ordered Hf$_{0.5}$Zr$_{0.5}$O$_2$ (Pc, monoclinic), +1.5% biaxial strain in the (100) plane, other dimensions held
functional: PBE
calculated band gap: 4.0 eV

Al2GaP2As (P3m1)
functional: PBEsol
volume: 21 Å³/atom

ZrGe$_3$O$_8$ (P2/c, monoclinic), P2/c order with 50% unlike pairs
functional: SCAN
calculated band gap: 3.0 eV

B1 HfN
functional: PET-OMAD-S (machine-learned potential)
volume: 11 Å³/atom
measured: volume = 11.53 Å³/atom (diffraction)

hcp Ti, +2.4% biaxial strain in the (0001) plane
functional: PBE
density of states within about 0.2 eV of the Fermi level: 1.123 states/eV per atom
mean Fermi velocity: 2.634 10⁵ m/s
energy relative to the unstrained cell: 11.68 meV/atom
mean in-plane stress, positive in tension: 4.291 GPa

BaSrTi$_2$O$_6$ (P4/mmm, tetragonal), +1.2% uniaxial strain along [100]
functional: PBEsol
mean electron mass: 0.56 m_e

ordered Cd$_{0.5}$Zn$_{0.5}$Se (R3m, rhombohedral)
functional: Stillinger-Weber (force field)
remark: without LO-TO splitting
top optical phonon: 318 cm-1

TlCuO (Cmcm, orthorhombic), on the lattice of CsCuO
functional: PBEsol
mean distance to the nearest neighbour: 2.175 Å

CdMnSSe (Cm, monoclinic), +2.4% shear strain between [010] and [001]
functional: PBEsol
calculated band gap: 0.9 eV

ordered W$_{0.5}$Mo$_{0.5}$S$_2$ (P2/m, monoclinic)
functional: GFN1-xTB (tight binding)
density of states within about 0.2 eV of the Fermi level: 0.463 states/eV per atom

wurtzite CdTe (P6$_3$mc, hexagonal)
functional: PBEsol
bulk modulus: 42 GPa
measured: CdTe (phase not stated): bulk modulus = 44.5 GPa (4 K, adiabatic)

CsCl-type CoSi (Pm-3m), at 1.5 GPa
functional: r²SCAN
remark: without LO-TO splitting
top optical phonon: 300 cm-1
measured: CoSi (B20 cubic, P213) at ambient pressure: highest zone-centre phonon = 423.4 cm⁻¹ (single crystal, 40 K, inelastic neutron scattering)

LiBiPb2O6 (R3)
functional: MACE-MPA-0 (machine-learned potential)
energy of formation: -1.2 eV/atom

Ge2BiSb3Se8 (R3m)
functional: PET-OMAD-S (machine-learned potential)
remark: doubtful: it includes the strain energy of another functional's geometry
energy of formation: -0.3 eV/atom

Sc$_2$InAl$_2$N$_5$ (C2/m, monoclinic)
functional: PET-OMat-S (machine-learned potential)
volume: 11 Å³/atom

Li$_2$MnTa$_3$O$_8$ (R3m, rhombohedral), +3% uniaxial strain along [0001]
functional: PW91
net moment: 0.3 μB/atom

VO$_2$ (Fm$\bar{3}$m, cubic)
functional: AM05
remark: doubtful: it includes the strain energy of another functional's geometry
energy of formation: -2.0 eV/atom
measured: V2O4 (alpha, P21/c): formation enthalpy = -1427.2 kJ/mol (298 K)

Hf$_2$CSi (Pmmn, orthorhombic), at 3 GPa
functional: LDA
density of states within about 0.2 eV of the Fermi level: 0.268 states/eV per atom

rutile TiO2 (P42/mnm), +1.5% biaxial strain in the (001) plane
functional: PBEsol
calculated band gap: 1.9 eV
measured: unstrained TiO2 (rutile, P42/mnm): band gap = 3.05 eV (298 K)

TiSnTeSSe$_2$, 2D sheet
functional: HSE06
remark: doubtful: the step to a band edge, which was taken from another method's bands, may not hold here
calculated band gap: 0.3 eV

CdZnS2 (P-4m2), -4.5% biaxial strain in the (001) plane
functional: PBE
static permittivity: 10

MgCo$_5$O$_6$ (Cm, monoclinic)
functional: MACE-MPA-0 (machine-learned potential)
volume: 12 Å³/atom

CuNbO$_3$ (R$\bar{3}$c, rhombohedral)
functional: PBE
calculated smallest direct gap: 0.364 eV
measured: CuNbO3 (C2/m): smallest direct gap = 2.09 eV (powder, diffuse reflectance)

B2 CsAu, at 8 GPa
functional: r²SCAN
calculated band gap: 0.9 eV
measured: CsAu (CsCl type, Pm-3m) at ambient pressure: optical gap = 2.6 eV (298 K)

TlGaTe$_2$ (R$\bar{3}$m, rhombohedral)
functional: PET-OMat-S (machine-learned potential)
lowest optical phonon at the zone centre (negative if imaginary): 41.97 cm⁻¹

TaMoC$_2$ (P4/mmm, tetragonal)
functional: AM05
volume: 11 Å³/atom

NaAg$_3$Li$_4$S$_4$ (P$\bar{4}$3m, cubic), +2% biaxial strain in the (001) plane
functional: PBE
density: 3.674 g/cm³
mean distance to the nearest neighbour: 2.630 Å
shortest distance from Li to its first shell of neighbours: 2.604 Å
longest distance from Li to its first shell of neighbours: 2.656 Å
strain normal to the (001) plane: -1.758 %

In$_4$PAsSb$_2$ (R3m, rhombohedral), -0.5% biaxial strain in the (0001) plane
functional: PBE+D3(BJ)
remark: doubtful
density of states within about 0.2 eV of the Fermi level: 0.051 states/eV per atom

HfSn2GeO8 (Pmmm), -0.8% biaxial strain in the (100) plane
functional: MACE-MPA-0 (machine-learned potential)
volume: 12 Å³/atom

ZnHgSeTe (Pmm2, orthorhombic), +0.5% biaxial strain in the (100) plane
functional: PBE
lowest optical phonon at the zone centre (negative if imaginary): 33.72 cm⁻¹

Ta2NbAl9 (C2/m)
functional: r²SCAN
energy of formation: -0.4 eV/atom

thenardite (Na2SO4) (Fddd), +3% biaxial strain in the (001) plane
functional: PBEsol
remark: doubtful
hole mass (harmonic mean over directions): 7.002 m_e